- BiAu3Sr2 [Fmmm, No. 69], neutral Au self-interstitial, 36-atom supercell, referenced to the pure elements: r²SCAN ΔEf 0.82 eV
- Zr2HfN [Cmc21, No. 36]: GGA-PBEsol lowest zone-center optical phonon frequency (negative if imaginary) 79.68 cm-1
- MgB2S4(100) slab [I4/m, No. 87], 13.5 Å thick: MACE-MPA-0 (machine-learned potential) specific surface energy 0.39 J m-2
- CdPb3SeTe3(010) slab [Cm, No. 8], 8.8 Å thick: HISS calculated lowest direct bandgap 1.598 eV
- Al5InN5P [Cm, No. 8], neutral N vacancy (site 2 of 5), 36-atom supercell, referenced to the pure elements: LDA (remark: doubtful: it includes the strain energy of another functional's geometry) ΔEf 5.05 eV
- Cs3As2Cl9 [P-3m1], Rb substituting for Cs (site 2 of 2), 1 in 6: HSE calculated largest gap near EF 3.412 eV, calculated energy gap between occupied and unoccupied states 3.412 eV
- TlAcSe2(11-20) slab [R-3m, No. 166], 9.0 Å thick: sX-LDA calculated lowest direct bandgap 2.098 eV
- YSc2RhAl3Si2 [Amm2], neutral Si vacancy, 36-atom cell: HSE near-Fermi-level density of states (DOS, window half-width ≈ 0.4 eV) 0.288 states/eV per atom
- Zr6MnSn2 [P-62m]: HISS cell volume per atom 21.4 Å³ per atom
- K3BAs2 [C2/c], (110) surface, 12.6 Å film: GGA-PBEsol electron affinity χ 1.65 eV
- In2Te(100) slab [Cmcm, No. 63], 4.3 Å thick: GGA-PBEsol (remark: doubtful) near-Fermi-level density of states (DOS, window half-width ≈ 0.2 eV) 0.316 states/eV per atom
- InPdTiMg [P4mm, No. 99], neutral Ti-on-In antisite, simulation box of 32 atoms: N12 near-Fermi-level density of states (DOS, window half-width ≈ 0.4 eV) 0.863 states/eV per atom
- ordered Ge2.5Si1.5C(010) slab [Imm2, No. 44], 7.3 Å thick: GGA-PBEsol E_vac − EF 4.69 eV
- Pt4TiSe5Te5 [P3m1, No. 156], neutral Ti self-interstitial, simulation box of 45 atoms: r2SCAN+D3(BJ) near-Fermi-level density of states (DOS, window half-width ≈ 0.4 eV) 0.390 states/eV per atom, spin polarization around the Fermi energy 23.39 %, cell spin magnetic moment 3.304 μ_B, largest local spin magnetic moment μ_spin 1.012 μ_B
- ordered Mg0.5Hg0.5Te [P-4m2, No. 115], neutral Te vacancy, simulation box of 32 atoms: HSE calculated largest gap near EF 1.631 eV, calculated energy gap between occupied and unoccupied states 1.631 eV
- Nb5MoC6 [P-62m]: SevenNet-l3i5 (machine-learned potential) K0 262 GPa
- InVO4 [Cmcm]: MACE-MPA-0 (machine-learned potential) cell volume per atom 14.4 Å³ per atom [observed: volume 13.53 Å³/atom (diffraction)]
- SnCuPt4(100) slab [C2/m, No. 12], 8.8 Å thick: r²SCAN near-Fermi-level density of states (DOS, window half-width ≈ 0.2 eV) 0.648 states/eV per atom
- HfIn2Se3 [P21/m, No. 11], Zn atom occupying an In lattice site (6-fold site), 1-in-8 replacement: rev-vdW-DF2 (remark: doubtful: it includes the strain energy of another functional's geometry) substitution energy 0.93 eV
- AlAu4(101) slab [I4/m, No. 87], 11.6 Å thick: SCAN+rVV10 (remark: doubtful: it includes the strain energy of another functional's geometry) specific surface energy 1.38 J m-2
- Y5LaPSb5 [Cm, No. 8]: PET-OMat-S (machine-learned potential) cell volume per atom 29.4 Å³ per atom
- AlInSe3 [Cc, No. 9]: MGGAC (remark: doubtful) harmonic mean of the directional hole effective masses 1.004 m_e
- Cu3GeO4 [Pmn21, No. 31]: r²SCAN near-Fermi-level density of states (DOS, window half-width ≈ 0.4 eV) 0.316 states/eV per atom, spin polarization around the Fermi energy -86.90 %, largest local spin magnetic moment μ_spin 0.353 μ_B
- MoTi2Si2 [P4/mbm, No. 127], neutral Ti-on-Mo antisite, 40-atom supercell, referenced to the pure elements: OFR2 (remark: doubtful: it includes the strain energy of another functional's geometry) ΔEf -0.40 eV
- V3Ti3Zr2N4 [Pm, No. 6], S atom occupying a N lattice site (next to 2 Ti and 4 V), 1-in-8 replacement: LDA near-Fermi-level density of states (DOS, window half-width ≈ 0.4 eV) 0.697 states/eV per atom
- Ag2K(10-10) slab [P63/mmc, No. 194], 9.9 Å thick: LDA near-Fermi-level density of states (DOS, window half-width ≈ 0.2 eV) 0.312 states/eV per atom
- Mo2V9 [C2/m, No. 12]: r²SCAN lattice constant a 12.46 Å, unit cell dimension b 4.297 Å, cell length c 6.489 Å, density ρ 7.170 g/cm3, average nearest-neighbor distance ⟨dNN⟩ 2.545 Å, β angle of the conventional unit cell 119.9 degrees
- ZnCuBa2 [P63/mmc, No. 194]: HSE (remark: doubtful: it includes the strain energy of another functional's geometry) formation energy -0.12 eV/atom
- NbHf2C3 [P-3m1, No. 164]: SevenNet-l3i5 (machine-learned potential) elastic stiffness coefficient c44 185.6 GPa, Poisson's ratio from the Hill-averaged bulk and shear moduli 0.231, polycrystalline longitudinal sound velocity 6.630 km/s, transverse elastic wave velocity in the polycrystal 3.920 km/s, ΘD (elastic) 562.4 K
- SiTe [Cmc21, No. 36], 2D sheet, 2L: HSE06+D3 VBM depth below vacuum 4.88 eV
- Hg8CdZnS4Se6 [C222, No. 21]: GGA-PBEsol (remark: doubtful: it relaxed to a cell whose proportions differ from the given one's by over 8%) cell volume per atom 26.7 Å³ per atom
- MoNb2Hf(110) slab [P4/mmm, No. 123], 9.1 Å thick: r²SCAN near-Fermi-level density of states (DOS, window half-width ≈ 0.2 eV) 0.891 states/eV per atom